Computed values

Cu15Fe8Zr6 [Fm-3m, no. 225] was studied in PBE, where its formation energy equals -0.01 eV per atom. phi-AgIn2 [I4/mcm, no. 140] (+0.8% biaxial strain in the (001) plane) was studied in PET-OMAD-S (machine-learned potential), where its energy relative to the unstrained cell equals 0.675 meV/atom and its mean in-plane stress, positive in tension equals 0.621 GPa. LiBrF6 [R-3] was studied in PBE (remark: doubtful: it includes the strain energy of another functional's geometry), where its formation energy equals -1.45 eV per atom. Co3Ga3MnPb [R3, no. 146] (+2% biaxial strain in the (0001) plane, other dimensions held) was studied in PBEsol, where its mean distance to the nearest neighbour equals 2.459 Å, its shortest distance from Pb to its first shell of neighbours equals 2.625 Å and its longest distance from Pb to its first shell of neighbours equals 3.183 Å. When unstrained ZnS (P63mc) is measured, the volume is 19.81 Å³/atom (diffraction). wurtzite zinc sulfide (+1.5% uniaxial strain along [1-100]) was studied in Stillinger-Weber (force field), where its volume equals 19.8 Å³ per atom. Al4O8Sn [C2/m, no. 12] (+0.75% biaxial strain in the (001) plane) was studied in rigid-ion Morse (force field), where its energy relative to the unstrained cell equals 1.373 meV/atom and its mean in-plane stress, positive in tension equals 2.857 GPa. copper gallium sulfide (CuGaS2) [P3m1, no. 156] (+2% biaxial strain in the (10-10) plane) was studied in LDA (remark: doubtful: the average over energy may be far from the value at the Fermi level itself, and can even change the other way), where its density of states within about 0.2 eV of the Fermi level equals 0.177 states/eV per atom. A 2D sheet of BrMoTe4 (+2% uniaxial strain in its plane, at right angles to a shortest lattice vector) was studied in SevenNet-0 (machine-learned potential), where its lowest optical phonon at the zone centre (negative if imaginary) equals 25.06 cm⁻¹. Within PBE, Ge2Si3Sn [P3m1, no. 156] (-1.2% biaxial strain in the (10-10) plane) is found to have a density of states within about 0.2 eV of the Fermi level of 0.083 states/eV per atom, an energy relative to the unstrained cell of 2.991 meV/atom and a mean in-plane stress, positive in tension of -1.708 GPa. Experimentally, Cu2O2Sr (I41/amd) has a band gap of 3.3 eV (tetragonal, direct). Within MS2, Cu2O2Sr [I41/amd, no. 141] is found to have a theoretical band gap of 1.96 eV. Within PBE+D3(BJ), Al3Ga3N4Sb2 [Amm2, no. 38] is found to have a formation energy of -0.22 eV per atom. FeLi2MnO4 [P2, no. 3] (-0.75% uniaxial strain along [010]) was studied in optB88-vdW, where its magnetic moment equals 0.00 μB per atom.